Compound; Symmetry; Case; measured; Functional; Remark; Result
Ag2HgSSnTe3; Cm; -; -; r2SCAN+rVV10; -; "Ag rms displacement from equilibrium along a, ⟨u_a²⟩^(1/2), at 298 K 0.206 angstrom; b-axis RMS displacement of Ag at 298 K 0.206 angstrom; u_rms of Ag along c at 298 K 0.214 angstrom; Hg rms displacement from equilibrium along a, ⟨u_a²⟩^(1/2), at 298 K 0.203 angstrom; b-axis RMS displacement of Hg at 298 K 0.179 angstrom; u_rms of Hg along c at 298 K 0.180 angstrom"
Cu3MgMn4O12; Im-3; -; -; r²SCAN; -; "spin-wave stiffness constant D 166 meV Å²; exchange constant A 3.2 pJ/m"
CuF2O2; C2/m; -; -; r2SCAN+rVV10; -; net magnetic moment μ 0.20 Bohr magnetons per atom
MnTe2Zn; P-4m2; -; -; r2SCAN+rVV10; -; "Zn RMS displacement per axis at 0 K 0.052 angstrom; Mn RMS displacement per axis at 0 K 0.052 angstrom; Te RMS displacement per axis at 0 K 0.042 angstrom"
IrSi3P3; P21; -; -; HSE06+SOC; -; undoped electrical conductivity over relaxation time at 900 K 5e-05 ×10¹⁸ per Ω m s
a-Ti0.33Bi0.31Ta0.24La0.12O1.9; -; -; -; r²SCAN; a learned potential made the glass; static relative permittivity εr 32.046
NScTi2Zn; P4/mmm; -; -; r²SCAN; -; universal elastic anisotropy index 0.10
AlHO4Sr3; I4/mcm; p-type carriers; -; HSE06+SOC; -; maximum PF/τ at 600 K 27 ×10¹⁰ W/(m K² s)
K2Tl2IrO6; C2/m; -; -; r²SCAN; -; "spin-wave stiffness constant D 313 meV Å²; exchange constant A 0.70 pJ/m"
Al2Fe3Mn; Cmmm; -; -; r2SCAN+SOC; -; "magnetocrystalline anisotropy constant 0.12 MJ/m³; magnetic anisotropy energy (MAE) 0.014 meV per magnetic atom; μ₀H_K 0.19 T; magnetic hardness parameter √(K/(μ₀M_s²)) 0.24; theoretical (BH)_max 209 kJ/m³"
CrRh12Pt3; P4/mmm; -; -; r2SCAN+SOC; -; "magnetocrystalline anisotropy constant 1.29 MJ/m³; magnetic anisotropy energy (MAE) 1.8 meV per magnetic atom"
Cl6CsCu; P-1; -; -; r2SCAN+rVV10 shifted to the HSE06 gap; -; α_direct at λ = 589 nm 6.7 per μm
In2O3(100)/Rb2CaH4(001) interface; -; -; -; r2SCAN+rVV10; -; "separation work 1.13 J/m²; interface dipole 2.72 eV"
LaFeRhSi2; I-4m2; -; -; r2SCAN+SOC; -; "La orbital magnetic moment (spin quantization axis along c) -0.004 μB; Fe orbital magnetic moment (spin quantization axis along c) 0.029 μB; Rh orbital magnetic moment (spin quantization axis along c) 0.002 μB; Si orbital magnetic moment (spin quantization axis along c) -0.005 μB; La orbital magnetic moment (spin quantization axis along b) -0.001 μB; Fe orbital magnetic moment (spin quantization axis along b) 0.066 μB"
Ag3Au; Pmmn; 197Au nuclear gamma resonance (NGR) spectrum; -; r²SCAN; -; Au quadrupole splitting -0.05 mm/s
Fe3GaGe2; P6/mmm; -; -; r2SCAN+SOC; -; "Ga orbital magnetic moment (spin quantization axis along c) 0.000 μB; local orbital moment on Fe for spin quantisation along the a axis 0.051 μB; local orbital moment on Ga for spin quantisation along the a axis -0.003 μB"
NiPtRhRu; I-4m2; -; -; r2SCAN+SOC; -; "orbital moment per Ni atom for M ∥ [1 0 −0.60] 0.039 μB; orbital moment per Ru atom for M ∥ [1 0 −0.60] 0.008 μB; orbital moment per Rh atom for M ∥ [1 0 −0.60] 0.003 μB; orbital moment per Pt atom for M ∥ [1 0 −0.60] 0.005 μB; Ni orbital magnetic moment (spin quantization axis along b) 0.030 μB"
lanthanum copper oxytelluride; P4/nmm; at the r²SCAN equilibrium geometry; band gap = 2.31 eV (293 K, optical absorption edge); G0W0 from PBE; -; calculated minimum direct band gap 2.33 eV
Ca2Ge7O16; P-4b2; Ge self-interstitial, under the most favorable growth conditions for the defect; -; r2SCAN with HSE06 band edges; further charges may be stable; formation energy with the Fermi level at midgap 0.63 eV
V2IrGe; P21/m; 193Ir Mössbauer spectrum; -; r²SCAN; -; "Ir quadrupole splitting -1.83 mm/s; electric field gradient Vzz at Ir -11.9 ×10²¹ V/m²; EFG asymmetry parameter η at the Ir site 0.04"
AlFeGa4; I4/mcm; -; -; r2SCAN+SOC; -; local orbital moment on Fe for spin quantisation along the a axis 0.050 μB
CdGaSbTe; R3m; -; -; r2SCAN+rVV10; -; "Cd RMS displacement per axis at 0 K 0.048 angstrom; Ga RMS displacement per axis at 0 K 0.047 angstrom; Sb RMS displacement per axis at 0 K 0.041 angstrom; Te RMS displacement per axis at 0 K 0.042 angstrom"
Ge2MnTi2; P4/mbm; -; -; r2SCAN+SOC; -; "magnetocrystalline anisotropy constant 0.30 MJ/m³; magnetic anisotropy energy (MAE) 0.15 meV per magnetic atom; μ₀H_K 2.3 T; magnetic hardness parameter √(K/(μ₀M_s²)) 1.90; theoretical (BH)_max 21 kJ/m³"
yttrium metaphosphate; C222_1; for T = 300 K; -; r²SCAN; -; "κL along a 1.6 W m-1 K-1; b-axis lattice thermal conductivity 2.3 W m-1 K-1; phonon thermal conductivity parallel to c 1.9 W m-1 K-1"